Simulation summary

WMo4 (I4/m), (110) surface, 9.9 Å film
functional: RPBE
mean density of states in a window of roughly ±0.2 eV centred on E$_F$: 0.712 states/eV per atom

LiMgH$_3$ (#161), neutral V$_{\mathrm{Mg}}$ defect, 70-atom cell, from the pure elements
functional: PBE
formation enthalpy: 6.05 eV

Sn$_3$ZnO$_4$ (#107), 2D sheet, 2 layers
functional: PBE0@PBE
theoretical lowest direct bandgap: 3.351 eV

(110)-oriented FeCo$_2$Zn surface (#123), 4.0 Å film
functional: PBE
surface energy σ: 1.79 J m⁻²

MoSeTe (#6)
functional: optB88-vdW
remark: doubtful: it includes the strain energy of another functional's geometry
formation enthalpy: -0.38 eV/atom

NaLiLa$_2$Ti$_4$O$_{12}$ (#139)
functional: PBE
remark: doubtful: it includes the strain energy of another functional's geometry
formation enthalpy: -2.99 eV/atom

In$_2$NP (#156), neutral V$_{\mathrm{N}}$ defect, 36-atom cell, from the pure elements
functional: PBEsol
formation enthalpy: 0.55 eV

ordered Sn$_{0.25}$Ge$_{0.75}$F$_2$ (#5)
functional: PBE
average distance from Sn to its 4 nearest neighbors: 2.269 Å
average distance from Ge to its 4 nearest neighbors: 2.102 Å

zinc-blende GaP (F-43m), (110) surface, 5.8 Å film
functional: HSE06@PBE
valence band maximum below the vacuum level: 5.81 eV
measured: ionisation energy = 6.01 eV ((110) face)

MoReS4 (Pmma)
functional: PBE+D3(BJ)
formation enthalpy: -0.73 eV/atom

ordered Sn$_{0.5}$Ge$_{0.5}$S (#26), 2D sheet, 2 layers
functional: PBEsol
remark: doubtful
valence band maximum below the vacuum level: 5.05 eV

ordered Ga$_{0.5}$Al$_{0.5}$N (#156), neutral Ga$_{\mathrm{i}}$ defect, 36-atom cell
functional: LDA
remark: doubtful
total magnetization of the cell: 0.481 Bohr magnetons
maximum site-projected spin moment: 0.234 Bohr magnetons